First-principles data

* Sn₂GeSe₆, 2D slab, -1% biaxial strain in its plane: DFT (r2SCAN) strain energy per atom 2.496 meV per atom, mean in-plane stress (σxx + σyy)/2 (negative in compression) -0.953 N/m
* C₃₂H₂₂CuN₈O₄S₄ (#1), at 2 GPa: LDA+U maximum site-projected spin moment 0.300 μ_B
* CrRh (Pmma): PET-OMat-S (machine-learned potential) (remark: without LO-TO splitting) highest phonon wavenumber at q = 0 (without LO–TO splitting) 252 cm-1
* ErZrCo2 (Fm-3m), +1.5% biaxial strain in the (110) plane: hybrid DFT (HSE06) density of states within about 0.2 eV of the Fermi energy 0.456 states/eV per atom, spin polarisation near the Fermi level 22.42 %, maximum site-projected spin moment 2.731 μ_B, strain energy per atom 5.024 meV per atom, mean in-plane stress σ∥ (positive = tensile) 2.749 GPa
* Sb2O3 (P21/c): rev-vdW-DF2 average volume per atom 17.3 Å^3/atom; vs expt.: Sb2O3 (Fd-3m): volume 17.10 Å³/atom (diffraction)
* rutile tin dioxide, +3% biaxial strain in the (100) plane: WC strain energy per atom 15.22 meV per atom, mean in-plane stress σ∥ (positive = tensile) 6.405 GPa
* Sn₂ZrPbO₆ (#99), at 7.5 GPa: HSE12 calculated lowest direct band-gap energy E_dir 3.597 eV
* Rh₃Au (#65), on the lattice of Pt3Au: r2SCAN-L density of states within about 0.2 eV of the Fermi energy 1.985 states/eV per atom, average Fermi velocity 2.717 10⁵ m/s